First-principles data

Sc2CuGa3 [P3m1]
functional: HSE06
remark: without LO-TO splitting
top optical phonon: 272 cm-1

monoclinic Rb2TeBr2Cl2I2 [C2/m], -3% axial strain in the [010] direction
functional: evGW0@r2SCAN
calculated band gap: 3.52 eV

tetragonal vanadium monoarsenide [I41md]
functional: MS1
volume: 14.7 Å³/atom

trigonal La3Y2LuO9 [P3m1], biaxial ε_∥ = -2.25%, (10-10) plane
functional: PBEsol
energy relative to the unstrained cell: 5.072 meV/atom
mean in-plane stress, positive in tension: -2.463 GPa

tetragonal ordered Sr0.5Ca0.5Co2N2 [I422]
functional: PBEsol
volume: 14.2 Å³/atom

hexagonal Li3PdGa2Al3 [P-62m]
functional: PBEsol
remark: doubtful
density of states within about 0.2 eV of the Fermi level: 0.282 states/eV per atom

NbWMo2 [Fm-3m]
functional: mBEEF
density of states within about 0.2 eV of the Fermi level: 0.507 states/eV per atom
mean Fermi velocity: 7.061 10⁵ m/s

rhombohedral GdCuAl4Ge2 [R-3m]
functional: HSE06
volume: 19.0 Å³/atom

monoclinic Y6CAs2S3 [C2/m]
functional: PBEsol
density of states within about 0.4 eV of the Fermi level: 0.255 states/eV per atom

rhombohedral ordered Cd0.8Hg0.2S0.2Te0.8 [R3m]
functional: LDA
energy of formation: -0.35 eV/atom

hexagonal Mn3GeN2 [P63/mmc]
functional: MACE-MPA-0 (machine-learned potential)
elastic constant C44: 34.19 GPa
Poisson's ratio (Hill average): 0.231
longitudinal speed of sound in a polycrystal: 4.474 km/s
transverse speed of sound in a polycrystal: 2.647 km/s
elastic Debye temperature: 398.7 K

CsTaCl6 [R-3]
functional: r2SCAN
remark: doubtful
hole mass (harmonic mean over directions): 2.199 m_e

tetragonal Sc5OsPd4 [P4/mmm]
functional: r2SCAN
bulk modulus: 129 GPa

trigonal Sn2ZrS3Te3 [P3m1], +1.6% axial strain in the [11-20] direction
functional: r2SCAN+rVV10
mean transverse strain: -0.462 %

SiCl4 [I-43m], at 2 GPa
functional: r2SCAN+D4
hole mass (harmonic mean over directions): 1.506 m_e

hexagonal CaSc2HfO6 [P-6m2]
functional: r2SCAN
volume: 13.3 Å³/atom

trigonal TiSnPtS6 [P3m1], biaxial ε_∥ = +1.6%, (0001) plane
functional: ωB97X
calculated smallest direct gap: 5.282 eV

Ru4Ni5 [I4/mmm], on the lattice of Ru4Ir5
functional: SevenNet-l3i5 (machine-learned potential)
shear modulus (Hill average): 37.67 GPa
Young's modulus (Hill average): 99.82 GPa
elastic constant C11: 134.2 GPa
elastic constant C12: 75.71 GPa
elastic constant C13: 73.08 GPa
elastic constant C33: 142.9 GPa

H-type lanthanum pyrosilicate, under uniaxial strain of +1.6% in the [010] direction, other dimensions fixed
functional: DD-RSH-CAM
calculated band gap: 8.53 eV

rhombohedral Ta5C3As2 [R-3m], in the Ta5C3P2 lattice
functional: HSE12s
calculated band gap: 0.00 eV

tetragonal BaSrCa2Bi2O [I4mm]
functional: r2SCAN
energy of formation: -1.79 eV/atom

cubic nickel dibromide [Pa-3]
functional: HSE06
remark: not the ground state; doubtful
calculated band gap: 0.00 eV
lab value: NiBr2 (R-3m): band gap 3.5 eV (single crystal, 100 K, photoconductivity)

rhombohedral CrMo2C2 [R-3m], in the VMo2C2 lattice
functional: r2SCAN
mean distance to the nearest neighbour: 2.099 Å
mean distance from the Cr site to its 6 nearest neighbours: 2.101 Å

rhombohedral Pt3Ni4 [R3]
functional: HSE06
density of states within about 0.2 eV of the Fermi level: 0.414 states/eV per atom
spin polarisation near the Fermi level: -49.80 %
largest spin moment on one atom: 1.231 μB